Computed values

PBEsol gives tetragonal Pt2CuAl (P4/mmm) an electronic DOS in a window of about ±0.4 eV centered on the Fermi energy of 0.213 states/eV per atom.

HSE06 predicts that orthorhombic CrC4 (Pnnm) (lattice fixed to that of CrB4) has an electronic DOS in a window of about ±0.4 eV centered on the Fermi energy of 0.252 states/eV per atom and a maximum phonon frequency at Γ (simulation cell) of 1472 cm⁻¹.

MGGAC gives orthorhombic WMnO4 (Cmmm) an electronic DOS in a window of about ±0.4 eV centered on the Fermi energy of 0.331 states/eV per atom and a maximum spin magnetic moment on a single atom of 4.015 Bohr magnetons. Measurements on WMnO4 (wolframite, monoclinic P2/c) find an ordered moment of 4.5 μB (for Mn, 9 K, neutron diffraction).

r²SCAN gives orthorhombic SrAgCuSi2 (F222) an electronic DOS in a window of about ±0.4 eV centered on the Fermi energy of 0.315 states/eV per atom.

PBEsol gives β-YAl3 an electronic DOS in a window of about ±0.4 eV centered on the Fermi energy of 0.343 states/eV per atom and an E − E(P63/mmc) of -3.30 meV/atom.

vdW-DF-cx gives Hg2PdCu3 (P-3m1) an electronic DOS in a window of about ±0.4 eV centered on the Fermi energy of 0.318 states/eV per atom.

r²SCAN predicts that orthorhombic InScCu2 (Immm) has an electronic DOS in a window of about ±0.4 eV centered on the Fermi energy of 0.351 states/eV per atom and a maximum phonon frequency at Γ (simulation cell) of 237.3 cm⁻¹.

HSE12 gives orthorhombic Ca2Pt5AuAl4 (Cmmm) (remark: doubtful) an electronic DOS in a window of about ±0.4 eV centered on the Fermi energy of 0.227 states/eV per atom.

PBEsol predicts that ScCoIr2B2 (Cccm) (+1% biaxial strain in the (010) plane) has an electronic DOS in a window of about ±0.4 eV centered on the Fermi energy of 0.463 states/eV per atom, a total energy per atom referenced to zero strain of 3.479 meV/atom and an average of the two in-plane principal stresses (tension taken as positive) of 4.624 GPa.

r²SCAN-L predicts that tetragonal Zr8Pt2AgAu (I4/mmm) (biaxially strained by -1.6% in the (100) plane) has an electronic DOS in a window of about ±0.4 eV centered on the Fermi energy of 0.645 states/eV per atom.

PBEsol predicts that monoclinic MgLaNi2Ga2 (C2/m) has an electronic DOS in a window of about ±0.4 eV centered on the Fermi energy of 0.646 states/eV per atom.

r²SCAN predicts that orthorhombic Zr3Co4Ge4 (Immm) (biaxially strained by -1.6% in the (001) plane) has an electronic DOS in a window of about ±0.4 eV centered on the Fermi energy of 0.648 states/eV per atom, a total energy per atom referenced to zero strain of 8.493 meV/atom and an average of the two in-plane principal stresses (tension taken as positive) of -6.041 GPa.

BEEF-vdW gives monoclinic Bi2AsSe (C2/m) an electronic DOS in a window of about ±0.4 eV centered on the Fermi energy of 0.467 states/eV per atom.

HSE06 predicts that tetragonal ordered W0.5Mo0.5Ge2 (P4/mmm) has an electronic DOS in a window of about ±0.4 eV centered on the Fermi energy of 0.129 states/eV per atom.

vdW-DF-C09 gives orthorhombic NbCoPd (Imm2) an electronic DOS in a window of about ±0.4 eV centered on the Fermi energy of 0.887 states/eV per atom.

LDA predicts that orthorhombic La2PdPtIn2Ga4 (C222) has an electronic DOS in a window of about ±0.4 eV centered on the Fermi energy of 0.479 states/eV per atom.

optB88-vdW predicts that triclinic Pd2PtTeS4Se (P1) has an electronic DOS in a window of about ±0.4 eV centered on the Fermi energy of 0.371 states/eV per atom and a ΔE_mix vs. R3 Pt3TeS4Se and R3 Pd3TeS4Se of 2.713 meV/atom.

PBEsol predicts that triclinic WTiZrSnS8 (P-1) has an electronic DOS in a window of about ±0.4 eV centered on the Fermi energy of 0.355 states/eV per atom.

r²SCAN+rVV10 gives Sn2Te3 (C2/m) an electronic DOS in a window of about ±0.4 eV centered on the Fermi energy of 0.438 states/eV per atom.

TPSS predicts that orthorhombic CaMg5Ge2O2 (Imm2) has an electronic DOS in a window of about ±0.4 eV centered on the Fermi energy of 0.094 states/eV per atom.

LDA predicts that tetragonal Hf4GaGe (I422) has an electronic DOS in a window of about ±0.4 eV centered on the Fermi energy of 0.787 states/eV per atom.

WC predicts that orthorhombic BaCdGa3 (F222) has an electronic DOS in a window of about ±0.4 eV centered on the Fermi energy of 0.369 states/eV per atom.

LAK gives trigonal CoPd2Al3 (P-3m1) an electronic DOS in a window of about ±0.4 eV centered on the Fermi energy of 0.549 states/eV per atom.

r²SCAN gives orthorhombic Mg3Y6Cu2Ni (Cmmm) an electronic DOS in a window of about ±0.4 eV centered on the Fermi energy of 0.703 states/eV per atom.